{"compound": "LiHgBr3", "space_group": "No. 12", "system": "(001)-plane biaxial strain: +1%, cell clamped out of plane", "method": "PBEsol+D3(BJ)", "total energy per atom referenced to zero strain [meV/atom]": 0.685, "half-trace of the in-plane stress tensor (compression negative) [GPa]": 0.407}
{"compound": "Zr4CuGa", "space_group": "No. 97", "method": "DFT-PBEsol", "bulk modulus B0 [GPa]": 117}
{"compound": "ZrGe", "space_group": "No. 63", "system": "-1.5% biaxial strain parallel to (001)", "method": "PET-OMAD-S (machine-learned potential)", "total energy per atom referenced to zero strain [meV/atom]": 5.961, "half-trace of the in-plane stress tensor (compression negative) [GPa]": -3.445}
{"compound": "TaPt2Ni", "space_group": "No. 119", "method": "DFT-r2SCAN", "a [Å]": 3.831, "length of lattice vector c [Å]": 7.914, "density ρ [g/cm3]": 18.01, "mean nearest-neighbour (NN) spacing [Å]": 2.709}
{"compound": "Mg4IrCu", "space_group": "No. 97", "system": "under 5 GPa", "method": "vdW-DF-cx", "lowest Γ-point phonon frequency excluding acoustic modes (imaginary reported as negative) [1/cm]": 125.6}
{"compound": "BeAg2SnTe4", "space_group": "I-42m", "method": "DFT-PBEsol", "enthalpy of formation [eV/atom]": -0.11}
{"compound": "tetrarooseveltite (BiAsO4)", "system": "(110)-plane biaxial strain: -1.5%, cell clamped out of plane", "method": "DFT-PBEsol", "static k value": 25.5}
{"compound": "La2Pd2PBiO2", "space_group": "No. 99", "method": "DFT-PBEsol", "cell volume per atom [Å^3/atom]": 19.1}
{"compound": "ZnS", "space_group": "No. 186", "method": "DFT-r2SCAN", "lowest Γ-point phonon frequency excluding acoustic modes (imaginary reported as negative) [1/cm]": 17.91, "⟨ε∞⟩": 5.427, "orientationally averaged refractive index in the long-wavelength limit": 2.330, "birefringence Δn (ne − no)": 0.002, "expt.": "ZnS (phase not stated): electronic permittivity = 5.1, refractive index = 2.37 (bulk value); ZnS (wurtzite, P63mc): size of the birefringence = 0.004 (single crystal, at 1400 nm)"}
{"compound": "NbWGeC3", "space_group": "P3m1", "method": "PET-MAD-S 1.6 (machine-learned potential)", "cell volume per atom [Å^3/atom]": 13.0}
{"compound": "TiNbAu", "space_group": "No. 129", "system": "under uniaxial strain of +2.4% in the [100] direction, other dimensions fixed", "method": "DFT-r2SCAN", "lowest Γ-point phonon frequency excluding acoustic modes (imaginary reported as negative) [1/cm]": 77.72}
{"compound": "La2PtPb3", "space_group": "Imm2", "method": "DFT-PBEsol", "enthalpy of formation [eV/atom]": -0.49}
{"compound": "Hf2N2S", "space_group": "No. 194", "method": "DFT-PBEsol", "cell volume per atom [Å^3/atom]": 13.8}
{"compound": "Ga2S3", "space_group": "No. 44", "system": "+0.5% biaxial strain parallel to (001)", "method": "B1WC", "calculated band-gap energy [eV]": 2.52, "expt.": "unstrained Ga2S3 (monoclinic, Cc): band gap = 3.05 eV (single crystal, 300 K, thermoreflectance)"}
{"compound": "ZrV2N3", "space_group": "No. 123", "method": "DFT-r2SCAN", "DOS near EF (about ±0.4 eV) [states/eV per atom]": 0.564, "near-EF spin polarization [%]": 56.82, "highest spin moment of any atom [Bohr magnetons]": 1.731}
{"compound": "NaMgBi", "space_group": "No. 166", "method": "DFT-HSE06", "effective mass of electrons [m_e]": 0.06}
{"compound": "MgTiCuZn", "space_group": "No. 216", "method": "DFT-HSE06", "bulk modulus B0 [GPa]": 96}
{"compound": "Mg3N2", "space_group": "No. 164", "method": "r2SCAN+D3(BJ)", "calculated band-gap energy [eV]": 2.34, "expt.": "Mg3N2 (Ia-3): band gap = 2.8 eV"}
{"compound": "CaRu2Al3", "space_group": "No. 123", "method": "HISS", "calculated band-gap energy [eV]": 0.00}
{"compound": "LaCu2Ga2", "space_group": "No. 139", "method": "DFT-r2SCAN", "density ρ [g/cm3]": 7.317, "mean nearest-neighbour (NN) spacing [Å]": 2.628, "a [Å]": 4.342, "length of lattice vector c [Å]": 9.760, "average nearest-neighbor distance at the 4-coordinate Cu site [Å]": 2.468}
{"compound": "AgSn3", "space_group": "No. 166", "method": "optB88-vdW", "cell volume per atom [Å^3/atom]": 28.2}
{"compound": "ordered GaP0.5Sb0.5", "space_group": "No. 12", "method": "DFT (LDA)", "DOS near EF (about ±0.2 eV) [states/eV per atom]": 0.429, "average Fermi velocity [10⁵ m/s]": 9.056}
{"compound": "Y3Tl3S3TeSe2", "space_group": "No. 8", "method": "DFT-PBEsol", "⟨ε∞⟩": 8.600, "orientationally averaged refractive index in the long-wavelength limit": 2.933}
{"compound": "NaLiSrBr4", "space_group": "Cm", "method": "DFT-r2SCAN", "max. Γ phonon freq. (computed cell) [1/cm]": 281.6}